r2SCAN+rVV10 predicts that SmOI (P4/nmm, tetragonal) has a volume per atom of 24.6 A^3/atom.
HSE gives alpha-SnO (P4/nmm, tetragonal) a volume per atom of 18.1 A^3/atom. When it is measured, the volume is 17.46 Å³/atom (diffraction).
r2SCAN+rVV10 gives Ge6Si (R-3) a volume per atom of 22.2 A^3/atom.
r2SCAN+rVV10 predicts that TlBi (Pm-3m) has a volume per atom of 30.2 A^3/atom.